{"formula": "β-nickel monoaluminide", "case": "shear strain of +4.5% between the [110] and [001] directions", "xc": "LDA", "near-Fermi-level density of states (DOS, window half-width ≈ 0.2 eV) [states/eV per atom]": 0.396, "average Fermi velocity [10⁵ m/s]": 7.294, "strain energy per atom [meV atom⁻¹]": 10.10, "shear stress σs [GPa]": 6.246}
{"formula": "CsRb2Br3", "sg": "P-3m1", "case": "in the CsRb2Cl3 lattice", "xc": "PBEsol", "computed minimum direct energy gap [eV]": 4.550}
{"formula": "GeSn2C3", "sg": "P3m1", "xc": "PBEsol", "bulk modulus K [GPa]": 147}
{"formula": "ScGaAl2N4", "sg": "Cmmm", "case": "-1.5% [100] uniaxial strain", "xc": "PBEsol", "V/N [Å³/atom]": 9.3}
{"formula": "ordered Sr0.25Ca0.75Ag2", "sg": "Cm", "xc": "SevenNet-l3i5 (machine-learned potential)", "shear modulus (VRH average) [GPa]": 13.40, "Young's modulus (Voigt–Reuss–Hill average) [GPa]": 36.69, "maximum zone-centre vibrational frequency of the computational cell [cm-1]": 162.0, "alloy formation enthalpy from the Imma parent compounds CaAg2 and SrAg2 [meV atom⁻¹]": 5.363, "Voigt-Reuss-Hill Poisson ratio ν_VRH": 0.369, "vL (polycrystal) [km/s]": 3.272}
{"formula": "BaSi2", "sg": "P4332", "case": "+1.5% uniaxial strain along [001], other dimensions held", "xc": "r2SCAN", "remark": "without LO-TO splitting", "ω_max(Γ) [cm-1]": 342, "observed": "BaSi2 (orthorhombic, Pnma): highest zone-centre phonon = 486 cm⁻¹ (film, Raman microscopy)"}
{"formula": "Cd2Hg2ZnSe5", "sg": "R3m", "case": "+2.4% biaxial strain in the (10-10) plane", "xc": "BEEF-vdW", "V/N [Å³/atom]": 30.4}
{"formula": "BeZn4Se5", "sg": "I-4m2", "xc": "PBEsol", "V/N [Å³/atom]": 21.2}
{"formula": "magnesium orthogermanate", "sg": "Imma", "xc": "SevenNet-l3i5 (machine-learned potential)", "min. optical phonon freq. at Γ (imag. as negative) [cm-1]": 148.3}
{"formula": "TaTiGeSi3", "sg": "C2", "xc": "optB88-vdW", "remark": "doubtful: it includes the strain energy of another functional's geometry", "formation energy per atom [eV per atom]": -0.33}
{"formula": "Ca2RhNi2", "sg": "Immm", "xc": "AM05", "near-Fermi-level density of states (DOS, window half-width ≈ 0.2 eV) [states/eV per atom]": 0.649}
{"formula": "PtAgC4N4", "sg": "Cmcm", "xc": "r2SCAN+D3(BJ)", "near-Fermi-level density of states (DOS, window half-width ≈ 0.4 eV) [states/eV per atom]": 0.280}
{"formula": "Cs2Ag2HfSeS3", "sg": "P1", "xc": "LDA", "remark": "doubtful: it includes the strain energy of another functional's geometry", "alloy formation enthalpy from the C222 parent compounds Cs2Ag2HfSe4 and Cs2Ag2HfS4 [meV atom⁻¹]": 1.174}
{"formula": "MgAg2SiTe4", "sg": "I-42m", "xc": "PET-OMat-S+D3(BJ) (machine-learned potential)", "V/N [Å³/atom]": 30.5}
{"formula": "CsScS2", "sg": "P63/mmc", "case": "at 1.5 GPa", "xc": "PBEsol", "min. optical phonon freq. at Γ (imag. as negative) [cm-1]": 53.11, "mean electronic dielectric constant ε∞": 6.273, "direction-averaged n(0)": 2.505, "linear birefringence (e-ray index minus o-ray index)": -0.214}
{"formula": "B4P2AsSb", "sg": "P3m1", "xc": "r2SCAN", "computed band gap [eV]": 0.43}
{"formula": "TiW5Al2C4", "sg": "P3m1", "xc": "PET-OMAD-S (machine-learned potential)", "formation energy per atom [eV per atom]": -0.11}
{"formula": "orthorhombic copper germanate", "case": "+0.5% biaxial strain parallel to (001)", "xc": "HSE06+D3(BJ)", "remark": "not the ground state; without LO-TO splitting", "ω_max(Γ) [cm-1]": 901, "observed": "unstrained CuGeO3 (orthorhombic, Pmma): highest zone-centre phonon = 880 cm⁻¹ (powder, 300 K, FT-Raman spectroscopy)"}
{"formula": "Zr2AuCu", "sg": "Cmmm", "xc": "HSE06", "formation energy per atom [eV per atom]": -0.23}
{"formula": "R-phase bismuth ferrite", "case": "-1% [0001] uniaxial strain", "xc": "HSE06", "min. optical phonon freq. at Γ (imag. as negative) [cm-1]": 78.13}
{"formula": "scandium aluminate", "sg": "R32", "xc": "r2SCAN", "electron effective mass [m_e]": 1.99}
{"formula": "MnRuNiAl", "sg": "F-43m", "xc": "PBEsol", "magnetic moment per atom [μB per atom]": 0.99}
{"formula": "TaNbWMo3", "sg": "Pm", "case": "in the TaNbWRu3 lattice", "xc": "PBEsol", "near-Fermi-level density of states (DOS, window half-width ≈ 0.2 eV) [states/eV per atom]": 0.506, "unscreened plasma energy averaged over polarisation directions [eV]": 7.934, "(ρλ)_avg over directions [10⁻¹⁶ Ω m²]": 7.081}
{"formula": "CoRuF6", "sg": "R-3", "case": "at 3 GPa", "xc": "r2SCAN", "remark": "doubtful: the run may have ended in a false, metastable or unconverged electronic or spin state; without LO-TO splitting", "ω_max(Γ) [cm-1]": 578}
{"formula": "Pb2AlNbO6", "sg": "P4/mmm", "xc": "r2SCAN", "computed minimum direct energy gap [eV]": 1.195}
{"formula": "Be2STe", "sg": "I-42d", "case": "+1.2% biaxial strain in the (001) plane", "xc": "DD-RSH-CAM", "computed minimum direct energy gap [eV]": 3.187}
{"formula": "FeSi-type RuGe", "case": "+2% [111] uniaxial strain", "xc": "PBEsol", "V/N [Å³/atom]": 14.2}
{"formula": "MoRuAl", "sg": "I4mm", "xc": "LDA", "formation energy per atom [eV per atom]": -0.37}
{"formula": "Pd5Au", "sg": "P4/mmm", "xc": "r2SCAN", "min. optical phonon freq. at Γ (imag. as negative) [cm-1]": 59.82}
{"formula": "SrPbCdO2ICl", "sg": "Cm", "xc": "r2SCAN+rVV10", "formation energy per atom [eV per atom]": -1.85}
{"formula": "MgCd3SeTe3", "sg": "P3m1", "xc": "LAK", "electron effective mass [m_e]": 0.14}
{"formula": "TaZr3Ti2N6", "sg": "P-3m1", "xc": "PBEsol", "near-Fermi-level density of states (DOS, window half-width ≈ 0.4 eV) [states/eV per atom]": 0.380, "shear modulus (VRH average) [GPa]": 167.9, "Young's modulus (Voigt–Reuss–Hill average) [GPa]": 421.6, "elastic modulus C11 [GPa]": 492.6, "elastic modulus C12 [GPa]": 152.4, "elastic modulus C13 [GPa]": 207.8}